Crystal & Symmetry & Case & Method & Remark & Result & lab value \\
\hline
Ba3V2O8 & R-3m & -1% uniaxial strain along [1-100] & DFT-PBEsol & - & threshold energy for strong absorption (10 per micrometer) 3.957 eV; optical reflectivity at a wavelength of 589 nm 15.11 %; index of refraction at 589 nm 2.272; optical extinction coefficient at a wavelength of 589 nm 0.000; index of refraction at 193 nm 2.481; optical extinction coefficient at a wavelength of 193 nm 1.103 & - \\
tetragonal TiMnPd6 & No. 123 & - & DFT (r2SCAN) & - & net magnetic moment μ 0.57 Bohr magnetons per atom & - \\
tetragonal Tl2NiH4 & No. 139 & - & PET-OMat-S (machine-learned potential) & - & softest optical mode frequency at q = 0 (negative if unstable) -65.90 cm^-1 & - \\
tetragonal CuMo8 & No. 139 & +1.5% uniaxial strain along [110] & DFT (r2SCAN) & - & average volume per atom 15.4 A^3/atom & - \\
trigonal Zn6S2SeTe3 & No. 156 & - & Stillinger-Weber (force field) & - & polycrystalline shear modulus in the Voigt-Reuss-Hill approximation 34.94 GPa; Hill-averaged Young's modulus 92.69 GPa; C11 161.4 GPa; C12 77.72 GPa; C13 54.86 GPa; C33 119.3 GPa & - \\
tetragonal EuMnAlIn2 & No. 123 & - & PET-OMat-S (machine-learned potential) & - & average volume per atom 23.8 A^3/atom & - \\
C16H4F6P2Se2 & P-1 & - & rVV10 & - & bulk elastic modulus 16 GPa & - \\
cubic Cs2KSbF6 & No. 225 & - & DFT (r2SCAN) & - & average volume per atom 21.2 A^3/atom & - \\
rhombohedral Pd2Se3 & No. 166 & at 1 GPa & HSEsol & - & DOS near E_F (about ±0.2 eV) 0.430 states/eV per atom & - \\
K2CdSn & Cmcm & - & DFT-PBEsol & - & average volume per atom 36.5 A^3/atom & - \\
trigonal Ni7Pd2 & No. 162 & - & PET-OMat-S (machine-learned potential) & - & formation energy from the elements 0.05 eV per atom & - \\
orthorhombic Ti3PbO & No. 63 & - & SevenNet-0 (machine-learned potential) & doubtful: it relaxed to a cell whose proportions differ from the given one's by over 8% & formation energy from the elements -1.07 eV per atom & - \\
ilmenite-type CdTiO3 & - & at 8 GPa & DFT (LDA) & - & theoretical minimum direct band gap 3.123 eV & CdTiO3 (R-3): band gap 4.0 eV (film, 151.04 nm, UV-Vis transmission) \\
triclinic C34H44 & No. 2 & at 3 GPa & HSE06+D3 & - & theoretical band gap 1.94 eV & - \\
rhombohedral CdGd3O & No. 166 & - & PBEsol+U & - & DOS near E_F (about ±0.4 eV) 0.624 states/eV per atom; maximum local spin moment 6.995 μB & - \\
SnSeTe & C2/m & - & rVV10 & - & average distance from the Sn site to its 6 nearest neighbors 2.982 angstrom & - \\
orthorhombic Zr2MnNi2 & No. 71 & - & SCAN & - & net magnetic moment μ 0.69 Bohr magnetons per atom & - \\
UPdZn & P-62m & - & DFT (r2SCAN) & not the ground state & net magnetic moment μ 0.88 Bohr magnetons per atom & - \\
rhombohedral Co3Sn4 & No. 166 & - & DFT-PBEsol & - & DOS near E_F (about ±0.2 eV) 0.491 states/eV per atom; spin polarization near the Fermi level 5.86 %; polycrystalline shear modulus in the Voigt-Reuss-Hill approximation 38.04 GPa; Hill-averaged Young's modulus 103.5 GPa; C11 169.2 GPa; C12 100.4 GPa & - \\
MgPtSn & F-43m & - & DFT-PBEsol & - & average volume per atom 20.6 A^3/atom & - \\
Zr4CuIn3 & P4/mmm & on the lattice of Zr4AuIn3 & optPBE-vdW & - & DOS near E_F (about ±0.2 eV) 0.672 states/eV per atom & - \\
tetragonal Mg2Pd5P2 & No. 123 & - & r²SCAN+rVV10 & - & formation energy from the elements -0.67 eV per atom & - \\
GaS & R-3m & -2% biaxial strain in the (10-10) plane & MN12-SX & - & theoretical minimum direct band gap 2.709 eV & GaS (3-layer polytype, R-3m): band gap 2.55 eV (film, room-temperature photoluminescence) \\
Sn3ZrSSe7 & Cm & - & hybrid DFT (HSE06) & - & theoretical minimum direct band gap 1.044 eV & - \\